Simulation summary

* zinc-blende ZnSe (space group F-43m), +2.25% shear strain between [110] and [001]: sX-LDA theoretical band gap 2.23 eV; vs experiment: unstrained ZnSe (sphalerite, F-43m): band gap 2.58 eV (at Γ)
* rhombohedral Sr₂AuP (space group R3m, rhombohedral): PBEsol theoretical band gap 0.34 eV
* tetragonal Pb₆CdSe₇ (space group I4/mmm, tetragonal), biaxial ε∥ = -0.5%, (110) plane: HSE06 theoretical band gap 0.91 eV
* Fe3PbSb2 (space group P-6m2): r2SCAN+rVV10 theoretical band gap 0.00 eV
* Cs2NaInCl6 (space group Fm-3m): B1WC theoretical band gap 4.55 eV; vs experiment: optical gap 4.9 eV (powder, UV-vis absorption)
* tetragonal ZrAgCd₂ (space group P4/mmm, tetragonal), same cell size and shape as ZrAgIn₂: TM theoretical band gap 0.00 eV
* ScAg3As2O8 (space group C2/m), at 8 GPa: WC theoretical band gap 0.95 eV
* rhombohedral MgPb₄SSe₄ (space group R3m, rhombohedral): HSE06 theoretical band gap 1.27 eV
* monoclinic ordered Cs₂PtSTe₀.₅Se₀.₅ (space group Cm, monoclinic), at 6 GPa: DD-PBE0 theoretical band gap 2.13 eV
* 1T-VTe2 (space group P-3m1), -4.5% biaxial strain in the (0001) plane: HSE06+D3(BJ) theoretical band gap 0.00 eV
* HfFe5 (space group F-43m), at 2.5 GPa: PBEsol+DMFT theoretical band gap 0.00 eV
* monoclinic ordered MoSSe₀.₅Te₀.₅ (space group Cm, monoclinic), biaxial ε∥ = +1%, (100) plane: HSE06+D3(BJ) theoretical band gap 0.87 eV
* Cu2HgSiS4 (space group Pc), +1.5% shear strain between [001] and [010]: r2SCAN+SOC theoretical band gap 1.02 eV
* La3ZnIn2 (space group P4/mmm): optB88-vdW theoretical band gap 0.00 eV
* rhombohedral Hf₂Zr₃Rh (space group R3̄m, rhombohedral), same cell size and shape as Hf₂Ti₃Rh: LAK theoretical band gap 0.00 eV
* tetragonal Cu₂Co₂PtNi (space group P4/mmm, tetragonal): LDA theoretical band gap 0.00 eV
* Sn2GeSi (space group C2), +2.4% uniaxial strain along [100]: LAK (remark: doubtful: so small a gap may close between the k-points) theoretical band gap 0.02 eV
* trigonal ordered Ge₀.₅Sn₀.₅S₁.₅Te₀.₅ (space group P3m1, trigonal), biaxial ε∥ = -1.5%, (0001) plane: HSE06+D3(BJ) theoretical band gap 0.00 eV
* F (space group P63/m), at 4 GPa: r2SCAN+D3(BJ) (remark: doubtful: two programs disagree under rVV10) theoretical band gap 3.92 eV
* monoclinic ordered Cs₀.₂₅Rb₀.₂₅K₀.₅CdAs (space group C2/m, monoclinic), +2.4% strain along [001], no Poisson relaxation: r2SCAN (remark: doubtful: the gap is so narrow that the bands may be crossed or inverted) theoretical band gap 0.04 eV
* orthorhombic ordered Cd₀.₂₅Hg₀.₂₅Zn₀.₅Te (space group Amm2, orthorhombic): MVS theoretical band gap 2.00 eV
* orthorhombic BaZn₂O₃ (space group Immm, orthorhombic), same cell size and shape as SrZn₂O₃: PBEsol+D3 theoretical band gap 1.80 eV
* chalcopyrite MgSnP₂: DD-RSH-CAM theoretical band gap 2.13 eV
* tetragonal Hf₂PtH₂ (space group I4/mmm, tetragonal): HSE06 theoretical band gap 0.00 eV